We ran DFT-PBEsol on Hf2BiScBa2O9 (#65) and found that its formation energy is -3.06 eV/atom.
Experimentally, unstrained MgNa4Si2Se6 (C2) has a band gap of 2.85 eV (UV-vis-NIR diffuse reflectance). We ran B1WC on MgNa4Si2Se6 (#5) (uniaxial strain ∥ [100]: -3%) and found that its calculated smallest direct gap is 3.756 eV.
We ran rev-vdW-DF2 on TaSe2 (R-3m) (+0.8% uniaxial strain along [1-100]) and found that its density of states within about 0.2 eV of the Fermi level is 0.554 states/eV per atom, its mean Fermi velocity is 4.924 10⁵ m/s, its energy relative to the unstrained cell is 0.514 meV/atom and its uniaxial stress, positive in tension is 0.932 GPa.
We ran MACE-MPA-0 (machine-learned potential) on Sc3Ir2Cd3 (P-62m) and found that its lowest optical phonon at the zone centre (negative if imaginary) is 65.13 cm⁻¹.
We ran TM on Ni2CoTa (#38) and found that its reflectance at 589 nm is 61.02 %, its refractive index at 589 nm is 4.739, its extinction coefficient at 589 nm is 3.962, its refractive index at 193 nm is 1.158 and its extinction coefficient at 193 nm is 2.483.
We ran PET-OMat-S (machine-learned potential) on Co6WTa (#25) ((001) in-plane biaxial strain of -1%) and found that its volume is 11.7 Å³/atom.
When IrPt (R-3m) is calculated with rev-vdW-DF2 (remark: doubtful: it includes the strain energy of another functional's geometry), the formation energy is 0.09 eV/atom.
When CuCaO2 (#59) is calculated with optB88-vdW (remark: doubtful: it relaxed to a cell whose proportions differ from the given one's by over 8%), the magnetic moment is 0.00 μB/atom.
When Ti2ZrC3 (#71) is calculated with DFT (LDA), the density of states within about 0.2 eV of the Fermi level is 0.155 states/eV per atom.
When Ge3SiC (#8) is calculated with SevenNet-l3i5 (machine-learned potential) (remark: without LO-TO splitting), the highest zone-center phonon is 664 cm-1.
When ScSe (scandium monoselenide) (#194) (constrained to the ScTe lattice) is calculated with DFT-PBEsol, the density of states within about 0.2 eV of the Fermi level is 0.910 states/eV per atom, the shear modulus (Hill average) is 28.50 GPa, the Young's modulus (Hill average) is 65.66 GPa, the elastic constant C11 is 62.06 GPa, the elastic constant C12 is 2.07 GPa and the elastic constant C13 is 22.56 GPa.
We ran WC on W5Nb4 (#164) and found that its volume is 16.4 Å³/atom.
We ran SevenNet-l3i5 (machine-learned potential) on FeAl (iron monoaluminide) (#221) ((111) in-plane biaxial strain of -0.8%) and found that its energy relative to the unstrained cell is 2.040 meV/atom and its mean in-plane stress, positive in tension is -3.490 GPa.
When C4H10O (P1) is measured, the volume is 7.99 Å³/atom (110 K, diffraction). When C4H10O (#1) is calculated with DFT (LDA), the volume is 6.6 Å³/atom.
We ran PET-OMat-S (machine-learned potential) on Pt2Si (I4/mmm) (-2% uniaxial strain along [110]) and found that its energy relative to the unstrained cell is 5.937 meV/atom and its uniaxial stress, positive in tension is -6.490 GPa.
We ran DFT-HSE06 on Ag2HgSiSTe3 (Cm) and found that its electron effective mass is 0.15 m_e.